optB88-vdW run on CdS4Yb2 (#227) finished: lattice constant a = 11.173 Å; vs measured: a = 11.04 Å (spinel)
revTPSS run on rocksalt AsYb finished: lattice constant a = 5.723 Å; vs measured: a = 5.698 Å (NaCl type)
RPBE run on Y-124 (Ba2Cu4O8Y) finished: lattice constant a = 3.920 Å, lattice constant b = 28.130 Å, lattice constant c = 3.924 Å; vs measured: a = 3.869, b = 27.201, c = 3.839 Å (diffraction, on the paper's own axes)
DFT (PBE) run on rocksalt NTb finished: lattice constant a = 4.947 Å; vs measured: a = 4.92 Å
HSEsol run on half-Heusler ErPdSb finished: lattice constant a = 6.448 Å; vs measured: a = 6.472 Å (single crystal, single-crystal X-ray diffraction)
vdW-DF2 run on fluorite-type BaF2 finished: lattice constant a = 6.323 Å; vs measured: a = 6.2 Å (298 K)
optB86b-vdW run on ErBiW2O9 (Pnma) finished: lattice constant a = 31.985 Å, lattice constant b = 5.646 Å, lattice constant c = 3.931 Å; vs measured: a = 32.112, b = 5.64, c = 3.958 Å (293 K, diffraction, on the paper's own axes)
vdW-DF-cx run on titanite-type CaO5Si2 finished: lattice constant a = 6.349 Å, lattice constant b = 8.419 Å, lattice constant c = 6.573 Å, cell angle β = 113.16 degrees; vs measured: a = 6.342 Å (single crystal, single-crystal X-ray diffraction at room pressure, on the paper's own axes)
r2SCAN meta-GGA run on BaNd2Ti3O10 (P21/m) (remark: it relaxed far from the starting structure) finished: lattice constant a = 7.693 Å, lattice constant b = 7.621 Å, lattice constant c = 14.477 Å, cell angle β = 97.60 degrees
AM05 run on orthorhombic C3Fe7 (#62) finished: lattice constant a = 4.435 Å, lattice constant b = 6.741 Å, lattice constant c = 11.549 Å; vs measured: a = 4.537, b = 6.892, c = 11.913 Å (diffraction, on the paper's own axes)
DFT (PBE) run on C15 Fe2Gd (#227) finished: lattice constant a = 7.291 Å; vs measured: a = 7.43 Å (MgCu2 type, powder, X-ray diffraction)
vdW-DF3-opt2 run on phenakite-type Li2MoO4 finished: lattice constant a = 14.334 Å, lattice constant c = 9.567 Å; vs measured: a = 14.24 Å
RPBE run on CdCl2-type Cl2Co (#166) (remark: it relaxed far from the starting structure) finished: lattice constant a = 3.631 Å, lattice constant c = 21.521 Å; vs measured: a = 3.544 Å (CdCl2 type)
r2SCAN meta-GGA run on alpha-As2Cd3 (#142) finished: lattice constant a = 12.727 Å, lattice constant c = 25.637 Å; vs measured: a = 12.67, c = 25.48 Å (α, body-centered tetragonal, single crystal, X-ray Weissenberg photographs)
PBE+D3 run on CaFeO6Si2 hedenbergite finished: lattice constant a = 9.964 Å, lattice constant b = 8.888 Å, lattice constant c = 5.199 Å, cell angle β = 103.67 degrees; vs measured: a = 9.845, b = 9.029, c = 5.245 Å (single crystal, 298 K, single-crystal X-ray diffraction, on the paper's own axes)
r²SCAN+rVV10 run on hexagonal CuS finished: lattice constant a = 3.756 Å, lattice constant c = 16.255 Å; vs measured: a = 3.77, c = 16.29 Å (covellite)